Calculated properties

compound & symmetry & system & functional & volume per atom [Å^3/atom] & experiment \\
\hline
Lu3SeP2 & Immm & - & WC & 20.8 & - \\
Cu2CaGeTe4 & No. 121 & (100) biaxial strain, ε = -0.8% & PET-OMat-S+D3(BJ) (machine-learned potential) & 29.3 & - \\
Ta3B2S & No. 194 & - & r²SCAN & 13.3 & - \\
Hg3ZnS2Te2 & Pmm2 & +1.2% biaxial strain in the (001) plane & PBEsol & 28.2 & - \\
NaCu2 & Fd-3m & - & r2SCAN+SOC & 15.2 & - \\
Na2LaScSeS3 & Pm & +1% biaxial strain in the (010) plane & r2SCAN50 & 23.7 & - \\
ordered ZnS0.4Se0.6 & No. 166 & - & HISS & 17.7 & - \\
V2Cr3 & No. 139 & - & MACE-MPA-0 (machine-learned potential) & 12.4 & - \\
TiCrRu5Ir & No. 38 & at a pressure of 12 GPa & PET-OMat-S (machine-learned potential) & 13.3 & - \\
chalcopyrite magnesium silicon diphosphide & - & at a pressure of 0.5 GPa & PBEsol & 20.6 & MgSiP2 (I-42d) at ambient pressure: volume 20.65 Å³/atom (diffraction) \\
HfZrZnIn & No. 139 & at a pressure of 10 GPa & r2SCAN+D3(BJ)-ATM & 18.1 & - \\
TaAuZn2 & No. 225 & - & r²SCAN & 15.5 & - \\